Computed values

crystal, symmetry, case, observed, functional, remark, result
HfSnS4, P3m1, "+4.5% uniaxial strain along [1-100], other dimensions held", -, PET-OMat-S+D3(BJ) (machine-learned potential), -, total energy per atom referenced to zero strain 17.88 meV atom⁻¹; σ_uniaxial (tensile > 0) 5.449 GPa
ordered CrIn0.5Ga0.5O4, Imm2, -, -, r2SCAN, -, lowest optical phonon frequency at Γ (imaginary shown as negative) -281.9 cm-1
SrPt3Ga4, P4/mmm, -, -, PBEsol, -, formation enthalpy -0.7 eV/atom
Ta9Sn2Pb, C2/m, -, -, optB88-vdW, -, calculated bandgap energy 0.0 eV
H5NBr2, Imm2, at 6 GPa, -, rVV10, -, lowest optical phonon frequency at Γ (imaginary shown as negative) 100.7 cm-1
HgMn3S2Te2, Cm, -, -, LDA, -, largest local magnetic moment (spin contribution) 3.839 Bohr magnetons
chalcopyrite AgAlSe2, -, +2% uniaxial strain along [001], unstrained AgAlSe2 (I-42d): volume 23.83 Å³/atom (diffraction), PET-OMat-S (machine-learned potential), -, volume 25 Å^3/atom
Mo2CrMn3, R-3m, +0.5% biaxial strain in the (0001) plane, -, r2SCAN, -, lowest optical phonon frequency at Γ (imaginary shown as negative) 135.1 cm-1
TiSiO4, Cmmm, at 5 GPa, -, HSE06, -, calculated smallest direct gap 2.688 eV
tetragonal BaWO4, -, at 3 GPa, -, r2SCAN, -, volume 16 Å^3/atom
ordered In0.75Al0.25As0.25Sb0.75, P3m1, -, -, r2SCAN, -, density of electronic states g(E) within roughly 0.2 eV on either side of the Fermi level 0.025 states/eV per atom
KInCl3, R3, -, -, PBEsol, -, formation enthalpy -1.5 eV/atom
Nb2V3Cr, Cmmm, -, -, PBEsol, -, volume 14 Å^3/atom
SrScAu2Ga2, P-3m1, -, -, PBEsol, without LO-TO splitting, maximum zone-center phonon frequency (no LO-TO splitting) 220 cm-1
Ti3Fe2Zn, P4/mmm, at 5 GPa, -, r2SCAN, -, lowest optical phonon frequency at Γ (imaginary shown as negative) 107.9 cm-1
Ra2YSbO6, Fm-3m, -, -, PBEsol, doubtful, directional harmonic mean hole mass ⟨1/mh*⟩⁻¹ 1.456 m_e